Tl3Br2I (P-6m2) by DFT (PBEsol) (remark: without LO-TO splitting) → highest-frequency Γ mode without LO–TO splitting 109 cm^-1
wurtzite GaSb (P63mc) by revPBE → theoretical electronic band gap 0.0 eV; vs expt.: GaSb (P63mc): band gap = 0.84 eV (nanostructure, monochromated valence EELS onset)
BiSb3O4Br4, two-dimensional crystal by DFT (r2SCAN) (remark: doubtful) → EA 4.8 eV
HfTiNO (R3m), F dopant on an O site, 25% F by DFT (PBEsol) → unit-cell parameter a 3.108 angstrom, c lattice constant 15.34 angstrom, average of the 6 shortest interatomic distances from the doping site 2.323 angstrom, relative change in mean atomic volume 2.111 %
AlInGa2Sb4 (P-42m) by DFT (PBEsol) → Voigt–Reuss–Hill shear modulus 25.82 GPa, isotropic Young's modulus in the Voigt–Reuss–Hill (VRH) scheme 65.82 GPa, maximum zone-centre phonon frequency ω_max of the modelled cell 307.7 cm^-1, enthalpy of mixing ΔH_mix from the P-43m end members Al3InSb4 and InGa3Sb4 2.615 meV per atom, ν_VRH 0.275, empirically predicted hardness HV 3.898 GPa
MgSiO3 (C2/m) by revPBE → theoretical electronic band gap 4.3 eV; vs expt.: MgSiO3 (enstatite, Pbca): band gap = 8.8 eV (300 K, normal-incidence specular reflectance)
BiSbSTe2 (R3m), two-dimensional crystal, 3 layers by PBE+D3 (remark: doubtful) → workfunction 4.0 eV
GeSb2Se2Te2 (R3m), sheet, 1 layer by rVV10 → ΔEf -0.1 eV per atom
Y2TaNbO8 (P2), neutral O vacancy (site 4 of 4), 24-atom cell by PBE0 → theoretical widest DOS gap near the Fermi level EF 3.236 eV, theoretical occupied-unoccupied gap 2.569 eV
MgZn5Al4N8 (C2) by PBE+D3 (remark: doubtful: it includes the strain energy of another functional's geometry) → ΔEf -0.6 eV per atom
Fe3Ni4 (R3m) by SevenNet-l3i5 (machine-learned potential) → ΔEf 0.0 eV per atom
TaWS4 (Pmma), two-dimensional crystal, 2 layers by optB88-vdW → workfunction 6.1 eV
Ruddlesden–Popper Sr3Ti2O7 (I4/mmm) by hybrid DFT (HSE06) → theoretical widest DOS gap near the Fermi level EF 3.352 eV, theoretical occupied-unoccupied gap 3.352 eV; vs expt.: band gap = 3.2 eV (layered perovskite)
orthorhombic GeS, two-dimensional crystal, 4 layers by DFT (LDA) → theoretical lowest direct band-gap energy E_dir 1.216 eV; vs expt.: bulk GeS (Pnma): smallest direct gap = 1.7 eV (single crystal, 20 K, photoreflectance)
PbCdHgSeTe2 (Cm) by DFT (r2SCAN) (remark: doubtful: the cell and its end members may not have kept one structure) → enthalpy of mixing ΔH_mix from the Cm end members PbCd2SeTe2 and PbHg2SeTe2 1.675 meV per atom
Pd6GeSi2 (P31m), neutral Si vacancy, 27-atom cell, from the pure elements by DFT (r2SCAN) → formation energy E_f 1.6 eV
InGaAlSb3(0 1 0) surface (Cm), 6.6 Å film by PBE+D3 (remark: doubtful: so small a gap may close between the k-points) → theoretical electronic band gap 0.1 eV
PtPdSi (I-4m2), neutral Pd-on-Pt antisite, 24-atom cell by DFT (r2SCAN) → average nearest-neighbor outward relaxation at the defect site 0.019 angstrom, largest displacement magnitude among host-lattice atoms 0.019 angstrom
B3 AlP(1 1 0) surface, 7.8 Å film by DFT (PBE) → mean distance to the closest neighbouring atom 2.346 angstrom, slab thickness between the outermost nuclei 6.226 angstrom, closest atom–atom distance 2.336 angstrom
C, sheet by PW91 → workfunction 4.4 eV
rock-salt MgSe(1 1 0) surface, 7.8 Å film by vdW-DF → E_vac − E_VBM 5.2 eV
3R-WS2, two-dimensional crystal, 1 layer by HSE06@PBE → E_vac − E_VBM 5.9 eV; vs expt.: WS2 (R3m): ionisation energy = 5.74 eV (film, 1 layer)
TiO2-II by PET-MAD-S 1.6 (machine-learned potential) → volume per atom 10 Å³/atom; vs expt.: TiO2 (P42/mnm): volume = 10.41 Å³/atom (diffraction)
GeSSe (P3m1), two-dimensional crystal, 3 layers by DFT (LDA) → energy of cleavage 0.2 J/m^2